{"formula": "ZnCu", "sg": "P63/mmc", "xc": "DFT (PBEsol)", "theoretical density [g/cm3]": 8.663, "nearest-neighbor distance averaged over all atoms [Å]": 2.565, "lattice parameter a [Å]": 2.626, "c lattice constant [Å]": 8.276, "mean distance d_avg of the 12 nearest atoms from the Zn site [Å]": 2.595, "experiment": "ZnCu (zhanghengite, Pm-3m): density 8.32 g/cm³ (calculated from X-ray cell)"}
{"formula": "rock-salt KF", "xc": "DFT (PBEsol)", "theoretical density [g/cm3]": 2.578, "nearest-neighbor distance averaged over all atoms [Å]": 2.655, "lattice parameter a [Å]": 5.310, "mean distance d_avg of the 6 nearest atoms from the K site [Å]": 2.655, "experiment": "density 2.481 g/cm³ (NaCl type, 293 K), a = 5.34 Å (298 K)"}
{"formula": "ordered Ta0.5Nb0.5Si", "sg": "Fm-3m", "xc": "DFT (PBEsol)", "theoretical density [g/cm3]": 8.974, "nearest-neighbor distance averaged over all atoms [Å]": 2.707, "lattice parameter a [Å]": 6.251, "mean distance d_avg of the 8 nearest atoms from the Si site [Å]": 2.707}
{"formula": "L12 Al3Hf", "xc": "DFT (PBEsol)", "theoretical density [g/cm3]": 6.470, "nearest-neighbor distance averaged over all atoms [Å]": 2.866, "lattice parameter a [Å]": 4.053, "mean distance d_avg of the 12 nearest atoms from the Al site [Å]": 2.866, "experiment": "Al3Hf (I4/mmm): density 6.31 g/cm³ (X-ray)"}
{"formula": "ordered Cd0.5Hg0.5S", "sg": "P3m1", "xc": "DFT (PBEsol)", "theoretical density [g/cm3]": 6.220, "nearest-neighbor distance averaged over all atoms [Å]": 2.534, "lattice parameter a [Å]": 4.150, "c lattice constant [Å]": 6.751, "mean distance d_avg of the 4 nearest atoms from the Hg site [Å]": 2.546}
{"formula": "ordered RbI0.75Br0.25", "sg": "Pm-3m", "xc": "DFT (PBEsol)", "theoretical density [g/cm3]": 3.575, "nearest-neighbor distance averaged over all atoms [Å]": 3.599, "lattice parameter a [Å]": 7.197, "average distance between I and its 6 nearest neighbours [Å]": 3.599, "average distance between Br and its 6 nearest neighbours [Å]": 3.599}
{"formula": "Cu-Ni-Al compound CuNiAl3", "sg": "P3m1", "xc": "DFT (PBEsol)", "theoretical density [g/cm3]": 4.840, "nearest-neighbor distance averaged over all atoms [Å]": 2.424, "lattice parameter a [Å]": 4.061, "c lattice constant [Å]": 4.881, "mean distance d_avg of the 11 nearest atoms from the Cu site [Å]": 2.573}
{"formula": "barium molybdenum tungsten oxide (Ba2MoWO8)", "sg": "I-4", "xc": "DFT (PBEsol)", "theoretical density [g/cm3]": 5.761, "nearest-neighbor distance averaged over all atoms [Å]": 1.940, "lattice parameter a [Å]": 5.595, "c lattice constant [Å]": 12.57, "average distance between Mo and its 4 nearest neighbours [Å]": 1.776, "average distance between W and its 4 nearest neighbours [Å]": 1.795}